DFT results

compound	space group	system	method	remark	atomic volume [A^3/atom]	experimental value
monoclinic AlMo	C2/m	-	HSEsol	-	14.8	-
tetragonal CuNiO2	I4_122	+2% biaxial strain in the (100) plane	PET-MAD-S 1.6 (machine-learned potential)	-	10.2	-
hexagonal Zr4HgC2Bi	P-6m2	-	MACE-MPA-0 (machine-learned potential)	-	18.4	-
Zr3O	R-3c	+1.5% uniaxial strain along [11-20]	r2SCAN+SOC	-	18.1	unstrained Zr3O (R-3c): volume 17.83 Å³/atom (diffraction)
Fe6PtPd	Fm-3m	+0.5% uniaxial strain along [001]	WC	-	12.5	-
monoclinic Gd2Si2O7	C2/m	-	HSE	-	13.5	Gd2Si2O7 (P-1): volume 12.29 Å³/atom (diffraction)
orthorhombic Y5As4Te	Immm	-	GGA-PBEsol	-	24.6	-
Sc3RhCo2	I4/mmm	at 3 GPa	MACE-MPA-0 (machine-learned potential)	-	15.5	-
rhombohedral Ag3NbSeTe3	R3m	-	MACE-MPA-0+D3(BJ) (machine-learned potential)	-	30.4	-
gamma-nitrogen (N)	-	-	HSE06+D3	doubtful: two programs disagree under rev-vdW-DF2	21.0	-
monoclinic ordered In0.25Al0.75N	Pm	+1% biaxial strain in the (001) plane	GGA-PBEsol	-	11.8	-
trigonal ZnO	P3m1	+3.6% biaxial strain in the (0001) plane	GGA-PBEsol	-	12.3	unstrained ZnO (P63mc): volume 11.80 Å³/atom (diffraction)
FeCo6Ga3	P21/m	-	GGA-PBEsol	-	11.2	-
cubic TlPdF3	Pm-3m	-	r2SCAN+rVV10	-	15.3	-
arsenopyrite-type IrN2	-	-	GGA-PBEsol	-	9.1	-
cubic Tl2LiGaF6	Fm-3m	-	DFT-LDA	-	12.8	-